[PBEsol] tetragonal W2IrRh in #139: energy of formation = -0.25 eV per atom
[r2SCAN+D3(BJ)-ATM] CuP4 in P21/c: energy of formation = -0.06 eV per atom
[GAM] orthorhombic CdZn2Te3 in #36 (remark: doubtful: it includes the strain energy of another functional's geometry): energy of formation = -0.32 eV per atom
[r²SCAN] monoclinic Hg2ZnSeTe2 in #8: energy of formation = -0.34 eV per atom
[r2SCAN+SOC] Au3Zn8 in C2/m (remark: doubtful: it includes the strain energy of another functional's geometry): energy of formation = -0.16 eV per atom
[OFR2] rhombohedral chromium gallium carbide in #160 (remark: doubtful: it includes the strain energy of another functional's geometry): energy of formation = -0.12 eV per atom
[r²SCAN] gamma-CsPbI3 in Pnma: energy of formation = -1.35 eV per atom [measured: formation enthalpy = -538.9 kJ/mol (solution calorimetry in DMSO)]
[r²SCAN] tetragonal SnGeSi4 in #119: energy of formation = 0.09 eV per atom
[LDA] tetragonal Sr4CaCdN2Bi2 in #123: energy of formation = -1.12 eV per atom
[r2SCAN+rVV10] triclinic BaV2F12 in #1, 2D form, thickness 1 layer: energy of formation = -3.26 eV per atom
[OFR2] triclinic SrBaCdPbTe4 in #2 (remark: doubtful: it includes the strain energy of another functional's geometry): energy of formation = -1.08 eV per atom
[PBEsol] tetragonal BaZn3Ga in #107: energy of formation = -0.26 eV per atom
[BEEF-vdW] orthorhombic germanium(IV) sulfide in #43 (remark: doubtful: it includes the strain energy of another functional's geometry): energy of formation = -0.39 eV per atom [measured: GeS2 (P21/c): formation enthalpy = -125 kJ/mol (at 298 K, by fluorine bomb calorimetry)]
[PBEsol] In2GaPSb2 in I-4m2: energy of formation = -0.09 eV per atom
[BLYP] rhombohedral SrMgPd2 in #166 (remark: doubtful: it includes the strain energy of another functional's geometry): energy of formation = -0.76 eV per atom
[HSE06] hexagonal Zr3Rh2AuAl3 in #189 (remark: doubtful: it includes the strain energy of another functional's geometry): energy of formation = -0.92 eV per atom